At the GGA-PBEsol level, the (100) surface plane of Ac1 Rh1 Si3 in I4mm shows an E$_{surf}$ of 1.28 J/m^2.

According to r²SCAN+rVV10, Sr8SiTe5Br2 in I4/mmm has a mean atomic volume of 35.6 Å^3/atom.

According to r²SCAN, the (10$\bar{1}$) surface plane of Rh1 Sm4 Sn4 in C2/m has an E$_{surf}$ of 0.95 J/m^2.

At the GGA-PBEsol level, the (3$\bar{1}$$\bar{2}$1) surface plane of N16 O9 W1 Zr15 in R3 (remark: may be polar) shows an E$_{surf}$ of 1.77 J/m^2.

According to r²SCAN, Li9Mg6AlO12 in P2/m has a density of 3.01 g/cc, an E$_{hull}$ (compound itself excluded from the hull) of 64 meV atom⁻¹ and a cohesion energy of 4.71 eV/atom.

According to r²SCAN, NaSr2AsF10 in Cmcm has a heat of formation of -3.05 eV/atom.

At the the study of doping limits (r²SCAN, against HSE06's band edges) level, rhombohedral sodium niobate in R3c shows a p-type dopability limit above the valence band edge of 1.67 eV and an n-type doping limit below the CBM of 0.01 eV.

According to r²SCAN, TlPrF4 in Pnma (remark: 4f moments left out) has a magnetization M of 0.00 μ_B/atom.

According to r²SCAN, Co2 Si2 Tm1 in I4/mmm (elements: metals) has a ΔE for the lowest-energy site swap of two unlike atoms of 2.84 eV.

At the PET-MAD corrected by r²SCAN, by classical dynamics level, copper(I) sulfide (Cu$_2$S) in P4$_3$2$_1$2 (element: Cu, temperature: 600, vacancies: 2) shows a log₁₀ D*(Cu) (value or upper bound, 600 K, 2% Cu vacancies, MD with a DFT-corrected MLIP) of -4.96 cm²/s, a log₁₀ of the MD-simulated 600 K Cu ionic conductivity σ (Cu vacancy fraction 2%, DFT-corrected machine-learning potential, may be an upper limit) of 0.52 S/cm and an Arrhenius barrier E$_{act}$ for Cu diffusion at a vacancy fraction of 2% on Cu sites, by MD with a DFT-corrected force field of 0.18 eV.

At the r²SCAN level, B1 Be8 Cl3 F16 in Imm2 shows a heat of formation of -3.15 eV/atom.

According to r²SCAN+rVV10, the (001) surface of Ca15Mg6Sb4As2S12 in C2/m has a VBM depth below vacuum of 3.73 eV.

At the DD-r²SCANH with spin-orbit coupling level, HgIn2S4 in Fd-3m shows a calculated energy gap of 1.65 eV. Experiment gives HgIn2S4 (Fd-3m) a band gap of 2.0 eV (spinel, 300 K, direct, optical).

According to HSE, As2 In1 Y1 in P3m1 has a calculated energy gap of 0.90 eV.

At the r²SCAN level, the (331) surface plane of Pd16 Si7 Zr6 in Fm$\bar{3}$m shows an E$_{surf}$ of 1.87 J/m^2.

According to r²SCAN with the RPA's correction, MgCoSi in P4/nmm has a mean formation energy of a set of vacancies (RPA-corrected) of 1.66 eV.

At the HSE level, zinc silicate (Zn$_2$SiO$_4$) in R$\bar{3}$ shows a calculated energy gap of 4.87 eV. Experiment gives Zn2SiO4 (R-3) a band gap of 5.4 eV (willemite).

At the HSE level, Bi4 O7 in P$\bar{1}$ shows a calculated energy gap of 2.19 eV. Experiment gives Bi4 O7 (P-1) a band gap of 1.82 eV (powder, UV-vis diffuse reflectance).

According to r²SCAN, Au2 Mo3 Si6 in I4/mmm has a calculated energy gap of 0.00 eV.

According to r²SCAN, P4 Pd1 Se8 Zr8 in R$\bar{3}$m has a magnetization M of 0.00 μ_B/atom.

According to r²SCAN+rVV10, Bi1 In1 Se2 in P2$_1$/m has a bulk modulus B$_0$ of 28 GPa.

According to r²SCAN+rVV10, Hf1 Nb3 Se2 in C2/m has a bulk modulus B$_0$ of 93 GPa.

According to HSE06 with spin-orbit coupling, Be2 Po1 Te1 in Pmc2$_1$ has a calculated energy gap of 1.76 eV.

At the r²SCAN level, HfTi2N3 in P63/mmc shows a density of 8.54 g/cc, an E$_{hull}$ (compound itself excluded from the hull) of 81 meV atom⁻¹, a cohesion energy of 6.87 eV/atom and a density of states at the Fermi level of 0.32 per eV per atom.

At the r²SCAN level, Nb1 Rb1 S2 in P6$_3$/mmc shows a heat of formation of -1.33 eV/atom.

At the DFT-LDA level, Cu2 Mg3 in P4$_1$32 shows a magnetization M of 0.00 μ_B/atom.

According to the study of adsorption in HSE06 (starting from r²SCAN+rVV10's structures), the (01-12) surface of AuGeAsTe in R3m (remark: on one of two sides that nearly tie) has an E$_{ads}$ of COOH (HSE06) of -0.94 eV.

According to r²SCAN, a dilute Cu solute in Ta3V2Si3C in P63/mcm has a dissolution energy of copper of 0.43 eV, a copper solution energy E$_{sol}$ at saturation of 0.43 eV, a relaxation volume of the Cu solute of 0.4 Å3 and an excess of the dissolution enthalpy at saturation over its element-referenced value of 0.00 eV.

According to r²SCAN, MoSb2S in P21/m has a mean atomic volume of 24.6 Å^3/atom. Measurements on MoSb2S (C2/m) find a volume of 23.48 Å³/atom (diffraction).

At the r²SCAN level, Ba6Sr20MgO26 in Cm shows a modulus of rigidity (G) of 47 GPa and an E of 117 GPa.

According to r²SCAN+rVV10, Mg1 Sr1 Te2 in I4/mcm has a modulus of rigidity (G) of 21 GPa and an E of 54 GPa.

At the r²SCAN level, As1 Co1 Fe1 in P$\bar{6}$2m shows a density of 8.43 g/cc, an E$_{hull}$ (compound itself excluded from the hull) of 201 meV atom⁻¹, a cohesion energy of 4.12 eV/atom and a density of states at the Fermi level of 0.28 per eV per atom.